According to PBE, Hf8O13 [R-3] (-1.6% biaxial strain in the (10-10) plane) (remark: doubtful) has a hole effective mass (harmonic mean over directions) of 0.599 m0 and a strain energy E_s of 5.306 meV per atom.
According to PBE, trigonal Co2NiCu3 [P-3m1] (constrained to the Pt2NiCu3 lattice) has a nearest-neighbor distance averaged over all atoms of 2.607 Å and an average distance from the Co site to its 12 nearest neighbors of 2.646 Å.
At the GLLB-SC level, hexagonal GaBN2 [P-62m] (at 2 GPa) shows a calculated direct gap E_g,dir of 4.668 eV.
According to AM05, fluorite-type SrCl2 [Fm-3m] has an atomic volume of 28 Å^3/atom. Measurements on it find a volume of 28.30 Å³/atom (diffraction).
At the r2SCAN level, TiVO4 [I-4m2] (+2% biaxial strain in the (110) plane) shows a net spin moment of 0.2 μB per atom.
At the PBEsol level, TiIrNi2Si8 [Cmmm] shows a mean density of states in a window of roughly ±0.4 eV centred on E_F of 0.332 states/eV per atom.
At the PBE+D3(BJ) level, trigonal WVS2Se2 [P3m1] shows a heat of formation of -0.8 eV atom⁻¹.
According to PBE, orthorhombic Pb2ZrHfO6 [Pmm2] (+1.6% axial strain along [001] at fixed cross-section) has a strain energy E_s of 1.383 meV per atom and an axial stress under uniaxial loading (tensile positive) of 2.123 GPa.